{"formula": "Sc4ZrAu", "sg": "P4/mmm, No. 123", "xc": "DFT-r2SCAN", "ρ [g/cm3]": 5.625, "average nearest-neighbor distance ⟨dNN⟩ [Å]": 3.057, "a [Å]": 3.244, "unit-cell parameter c [Å]": 13.13, "⟨dNN⟩ (Au site, 12-fold coordination) [Å]": 3.021}
{"formula": "C18H10Cl2N2O4", "sg": "P21/c, No. 14", "case": "at p = 6 GPa", "xc": "r2SCAN+D3(BJ)", "ρ [g/cm3]": 2.158, "shortest N–X distance (X in the first shell) [Å]": 1.089, "distance from nitrogen to the furthest atom in its first coordination sphere [Å]": 1.089, "volume strain εV [%]": -16.70}
{"formula": "KMnAs", "sg": "P4/nmm, No. 129", "xc": "rev-vdW-DF2", "remark": "not the ground state", "ρ [g/cm3]": 3.590, "average nearest-neighbor distance ⟨dNN⟩ [Å]": 2.687, "a [Å]": 3.839, "unit-cell parameter c [Å]": 10.60, "⟨dNN⟩ (K site, 12-fold coordination) [Å]": 3.631, "experiment": "a = 4.382 Å (powder, 14 K, neutron diffraction)"}
{"formula": "Li3NpS4", "sg": "Pmmm, No. 47", "xc": "DFT-PBEsol", "ρ [g/cm3]": 4.377, "average nearest-neighbor distance ⟨dNN⟩ [Å]": 2.516}